At the PBEsol level, NiPt2Fe8Mn [Pmm2, orthorhombic] (remark: doubtful) shows a volume of 11.7 Å³/atom. According to PBEsol, ScGa2YN4 [Pmm2] has a volume of 13.6 Å³/atom. As measured, C4H5NO3 (P212121) at ambient pressure has a volume of 9.41 Å³/atom (133 K, diffraction). According to SevenNet-0+D3(BJ) (machine-learned potential), C4H5NO3 [P2_12_12_1, orthorhombic] (at 2 GPa) has a volume of 8.2 Å³/atom. At the vdW-DF3-opt2 level, ordered GaP0.5As0.5 [P4/mmm, tetragonal] shows a volume of 18.1 Å³/atom. As measured, unstrained SrTa2O6 (Pnma) has a volume of 13.12 Å³/atom (diffraction). According to HSE06, SrTa2O6 [P4/mmm] (+2% biaxial strain in the (001) plane) has a volume of 14.1 Å³/atom. At the PBEsol level, Ti2NbCu3 [Amm2] shows a volume of 14.2 Å³/atom. At the PBEsol level, Al3Pt2U [P6/mmm, hexagonal] (remark: not the ground state) shows a volume of 17.1 Å³/atom. According to PBEsol, In2ZnN [Cmcm] (+1.5% uniaxial strain along [100]) has a volume of 16.8 Å³/atom. At the PBEsol level, TaAgLi2SeS3 [Cm, monoclinic] (Cm-type order, 50% pairs of dissimilar atoms) shows a volume of 24.7 Å³/atom. At the LAK level, Sc3InO [Pm-3m] shows a volume of 18.3 Å³/atom. According to r²SCAN+D3(BJ)-ATM, Sc4P3S [Cmmm, orthorhombic] ((100) in-plane biaxial strain of +1.6%) has a volume of 18.7 Å³/atom. At the PBEsol level, Ni2BiF9 [P321, trigonal] shows a volume of 13.0 Å³/atom.